{"compound": "Pt2Ti", "space_group": "Immm, No. 71", "method": "r2SCAN", "D_calc [g/cm^3]": 15.90, "signed distance to the hull of all other phases (positive above) [meV atom⁻¹]": 43, "E_coh per atom [eV per atom]": 6.27, "density of states at the Fermi energy [per eV per atom]": 0.56}
{"compound": "elemental phosphorus (P)", "space_group": "P-3m1, No. 164", "observed": "P (red): bulk modulus 10.9 GPa (298 K)", "method": "r2SCAN+D4", "B_0 [GPa]": 34}
{"compound": "BSb3Ti5", "space_group": "P63/mcm, No. 193", "method": "r2SCAN", "rms electron velocity at the Fermi level [10⁵ m/s]": 2.93, "plasma frequency for light polarized along a [eV]": 2.09, "ω_p,b [eV]": 2.09, "Drude plasma frequency for E ∥ c [eV]": 2.32}
{"compound": "O6Sr3V", "space_group": "Cmc21, No. 36", "method": "r2SCAN", "B_0 [GPa]": 63}
{"compound": "Hg3Nd4", "space_group": "R-3, No. 148", "method": "r2SCAN", "remark": "4f moments left out", "net magnetization [Bohr magnetons per atom]": 0.27}
{"compound": "Be2CuGaSe4", "space_group": "I-4, No. 82", "method": "r2SCAN with independent particles and HSE06's gap", "polarization anisotropy of the absorption onset [eV]": 0.01, "independent-particle electronic dielectric constant": 6.40}
{"compound": "AgCuAl2Se4", "space_group": "I-4", "system": "(211) surface", "method": "r2SCAN", "surface energy [J m-2]": 0.51}
{"compound": "ε-Fe2N-type tungsten hemicarbide", "method": "r2SCAN", "spectral bandwidth of optical hyperbolicity [eV]": 0.00, "chroma in the L*a*b* color space": 1, "L* value": 76.8, "color coordinate a*": 0.00, "b* (yellowness/blueness)": 1, "lowest principal plasma energy [eV]": 5.03}
{"compound": "half-Heusler BiLiMg", "method": "r2SCAN+rVV10", "shear elastic modulus [GPa]": 26, "elastic modulus [GPa]": 62}
{"compound": "GeSc4Te3", "space_group": "Cmmm, No. 65", "method": "r2SCAN", "spectral bandwidth of optical hyperbolicity [eV]": 0.00, "chroma in the L*a*b* color space": 6, "L* value": 66, "color coordinate a*": 3, "b* (yellowness/blueness)": 6, "lowest principal plasma energy [eV]": 3.05}
{"compound": "sodalite-type C4A3", "system": "(3 2 1) slab", "method": "r2SCAN", "remark": "may be polar", "surface energy [J m-2]": 1.50}
{"compound": "strontium tellurite (SrTeO3)", "space_group": "P21/c, No. 14", "method": "r2SCAN", "net magnetization [Bohr magnetons per atom]": 0.00}
{"compound": "InScTe2", "space_group": "R-3m, No. 166", "system": "(10-17) slab", "method": "r2SCAN", "surface energy [J m-2]": 0.26}
{"compound": "F5Sr2", "space_group": "R3m, No. 160", "method": "r2SCAN", "remark": "the magnetic order is undecided", "max. atomic moment [μ_B]": 0.58, "saturation magnetization [T]": 0.12, "ferromagnetic stabilization energy relative to the lowest competing magnetic order [meV per magnetic atom]": 0.0}
{"compound": "ScZr7", "space_group": "P-6m2, No. 187", "system": "spin-orbit: if heavy", "method": "phonons alone in r2SCAN, at 300 K", "phonon contribution to the electrical resistivity at room temperature [μΩ-cm]": 42.24, "electronic mean free path ℓ at room temperature from r²SCAN, with any spin–orbit coupling correction included [nm]": 4.7}
{"compound": "Mn2GeO4", "space_group": "Fd-3m", "method": "Boltzmann equation in r2SCAN+U", "off-diagonal share of the phonon thermal conductivity at room temperature in an r2SCAN+U BTE calculation [%]": 5.00, "r2SCAN+U BTE mode-averaged phonon linewidth normalized by frequency at room temperature [%]": 2.20}
{"compound": "CaO6SnTi2", "space_group": "Pmc21, No. 26", "method": "HSE06", "computed smallest valence-to-conduction band separation at the same k-point [eV]": 2.61, "bandgap calculated with spin–orbit coupling (SOC) [eV]": 2.44}
{"compound": "Pd4Y3", "space_group": "R-3, No. 148", "observed": "formation enthalpy -649.6 kJ/mol (powder, direct synthesis calorimetry at 1473 K)", "method": "r2SCAN", "heat of formation [eV per atom]": -0.94}
{"compound": "Zr2Ge", "space_group": "I4/mcm", "method": "r2SCAN", "net magnetization [Bohr magnetons per atom]": 0.00}
{"compound": "BaTl2", "space_group": "P63/mmc, No. 194", "method": "optB86b-vdW", "D_calc [g/cm^3]": 8.91, "signed distance to the hull of all other phases (positive above) [meV atom⁻¹]": -47, "density of states at the Fermi energy [per eV per atom]": 0.15}
{"compound": "B20 ruthenium monosilicide", "method": "r2SCANh", "net magnetization [Bohr magnetons per atom]": 0.00}
{"compound": "potassium metastannate (K2SnO3)", "space_group": "Pnma, No. 62", "method": "r2SCAN+rVV10", "shear elastic modulus [GPa]": 25, "elastic modulus [GPa]": 66}
{"compound": "Cs3O8S2Tl", "space_group": "P-3m1, No. 164", "method": "r2SCAN, of the electrons alone, at long wavelengths", "birefringence Δn": 0.011, "refractive index": 1.639}
{"compound": "tritantalum pentanitride (Ta3N5)", "space_group": "Cmcm, No. 63", "method": "r2SCAN", "r2SCAN-BTE κ_l ∥ a at room temperature [W/mK]": 16.57, "phonon thermal conductivity along b at room temperature from r²SCAN Boltzmann transport calculations [W/mK]": 11.01, "phonon thermal conductivity along the c axis at room temperature from r2SCAN Boltzmann transport calculations [W/mK]": 13.65, "κ-weighted median phonon MFP (r2SCAN, BTE, 300 K) [nm]": 76.3, "direction-averaged phonon thermal conductivity of the isotopically pure crystal at room temperature from the Boltzmann transport equation with r2SCAN [W/mK]": 13.75, "τ_4ph⁻¹/τ_tot⁻¹ for heat-carrying modes (r2SCAN-BTE, T = 300 K) [%]": 6.0}
{"compound": "MoV6", "space_group": "R-3, No. 148", "system": "(11-20) slab", "method": "r2SCAN", "surface energy [J m-2]": 2.95}
{"compound": "Co2Si2Y", "space_group": "I4/mmm, No. 139", "method": "r2SCAN+rVV10", "net magnetization [Bohr magnetons per atom]": 0.00}
{"compound": "MgGa2SnAs4", "space_group": "I-42m", "method": "Boltzmann equation in r2SCAN+rVV10", "fraction of the phonon thermal conductivity carried by interband tunneling at room temperature (r2SCAN BTE) [%]": 0.53, "κ_L,max/κ_L,min at room temperature (r2SCAN, BTE)": 1.07, "r2SCAN BTE phonon thermal conductivity κ_ph in the direction of poorest heat conduction at room temperature [W/mK]": 15.33, "mean relative spectral width of the phonon modes at room temperature from Boltzmann transport theory at the r²SCAN level [%]": 0.66, "direction-averaged lattice thermal conductivity κ_L at room temperature from dispersion-corrected r2SCAN [W/mK]": 16.0}
{"compound": "O9Sc4Sr3", "space_group": "R32, No. 155", "method": "r2SCAN", "B_0 [GPa]": 136}
{"compound": "Li3FeV4O12", "space_group": "P1", "system": "temperature: 300", "method": "Boltzmann equation in the hybrid HSE06", "remark": "without scattering by spins", "orientationally averaged κ_ph at room temperature from the BTE with HSE06 force constants [W/mK]": 2.06, "smallest eigenvalue of κ_lat (HSE06, phonon BTE, T = 300 K) [W/mK]": 1.61, "lattice thermal conductivity anisotropy ratio κ_max/κ_min at room temperature (BTE, HSE06)": 1.57}
{"compound": "Ba3TaAs3O", "space_group": "Pnma", "method": "perturbation theory (r2SCAN)", "AMSET input high-frequency relative permittivity": 6.7}
{"compound": "Cu2GeMgSe4", "space_group": "I-42m, No. 121", "method": "r2SCAN+rVV10", "D_calc [g/cm^3]": 5.02, "signed distance to the hull of all other phases (positive above) [meV atom⁻¹]": 23, "E_coh per atom [eV per atom]": 3.68}
{"compound": "Mn2Ga3", "space_group": "I4/mmm", "method": "r2SCAN", "D_calc [g/cm^3]": 7.29, "signed distance to the hull of all other phases (positive above) [meV atom⁻¹]": 89, "E_coh per atom [eV per atom]": 3.11, "density of states at the Fermi energy [per eV per atom]": 0.29}